Formula; Space group; System; Functional; Remark; Result; experiment
Al₄PN₃; P4̄3m; -; PET-OMat-S (machine-learned potential); -; volume 12.9 Å³ per atom; -
ScNaInHg; P4/nmm; -; r²SCAN; -; calculated band gap 0.00 eV; -
6H-zinc monoselenide; -; ε_[11̄00] = -1.5%, uniaxial; r²SCAN; -; calculated smallest direct gap 1.925 eV; unstrained ZnSe (cubic, F-43m): band gap = 2.67 eV (300 K)
Ba₂Hf₂Se₃Te₃; P6̄m2; pressure: 2 GPa; PBE; -; density of states within about 0.2 eV of the Fermi level 0.297 states/eV per atom; -
antiperovskite Gd₃AlC; -; -0.5% (001) biaxial strain; r²SCAN; -; "density of states within about 0.2 eV of the Fermi level 0.411 states/eV per atom; spin polarisation near the Fermi level -16.86 %; largest spin moment on one atom 6.830 μB"; -
In₂Ga₃N₅; R3m; -; LDA; -; hole mass (harmonic mean over directions) 0.213 m_e; -
LaGe2; P6/mmm; -; PBEsol; -; "density of states within about 0.2 eV of the Fermi level 0.632 states/eV per atom; mean Fermi velocity 5.775 10⁵ m/s"; -
Pb₅S₂Se₂Te; I4mm; I4mm site ordering, fraction of unlike pairs = 40%; PBEsol; -; volume 28.8 Å³ per atom; -
demicheleite-(Cl) (BiSCl); Pnma; -; optB88-vdW; -; volume 26.8 Å³ per atom; volume = 25.79 Å³/atom (diffraction)
Pb2ZrSnO6; Cm; -1.2% biaxial strain in the (001) plane; SevenNet-0+D3(BJ) (machine-learned potential); -; volume 14.3 Å³ per atom; -
Y2AlN3; Immm; -; r²SCAN; -; bulk modulus 180 GPa; -
V₄ZnPbC₂; P6̄m2; -; PBE; -; density of states within about 0.2 eV of the Fermi level 0.775 states/eV per atom; -
CdMnO₂; R3̄m; -; PBE; -; "lattice constant a 3.264 Å; lattice constant c 16.06 Å; density 6.700 g/cm³; mean distance to the nearest neighbour 2.274 Å; shortest distance from Mn to its first shell of neighbours 2.234 Å; longest distance from Mn to its first shell of neighbours 2.234 Å"; -
In₃Cu₅O₄; C2; -; PBEsol; -; bulk modulus 32 GPa; -
SiGe; Pmma; +1.2% (100) biaxial strain; Tersoff (force field); without LO-TO splitting; top optical phonon 503 cm⁻¹; Si0.5Ge0.5 (diamond-type random alloy, Fd-3m): highest zone-centre phonon = 490 cm⁻¹ (film, 300 K, Raman scattering)
GeSi₂N₄; R3m; ε_[11̄00] = -2.4%, uniaxial; PBE; -; "lattice constant a 5.542 Å; lattice constant c 13.91 Å; density 4.904 g/cm³; mean distance to the nearest neighbour 1.848 Å; shortest distance from N to its first shell of neighbours 1.785 Å; longest distance from N to its first shell of neighbours 1.989 Å"; -
Sn₂Si₃C₂Ge₃; R3m; +1.2% (0001) biaxial strain; PBEsol; -; "lattice constant a 3.785 Å; lattice constant c 46.83 Å; density 4.831 g/cm³; mean distance to the nearest neighbour 2.209 Å; shortest distance from Sn to its first shell of neighbours 2.173 Å; longest distance from Sn to its first shell of neighbours 2.292 Å"; -
Cd₃BeS₃Se; R3m; -; HSE06@PBE; -; calculated band gap 2.41 eV; -
TaAl5; P-3m1; -; LDA; -; volume 16.1 Å³ per atom; -
TiGeSi₂O₈; P3m1; pressure: 10 GPa; PBEsol+U; -; hole mass (harmonic mean over directions) 1.815 m_e; -
SnZrO₃; Pm3̄m; pressure: 5 GPa; PBE; -; volume 14.2 Å³ per atom; -
Sn₃Se₄S₂; -; two-dimensional (2D) nanosheet; r²SCAN; -; ionization potential 6.57 eV; -
BePdF₆; R3̄; -3.6% (0001) biaxial strain; SevenNet-l3i5 (machine-learned potential); -; "energy relative to the unstrained cell 7.716 meV/atom; mean in-plane stress, positive in tension -3.530 GPa"; -
YAlN₂; P4/mmm; -; PBEsol; -; calculated band gap 0.48 eV; -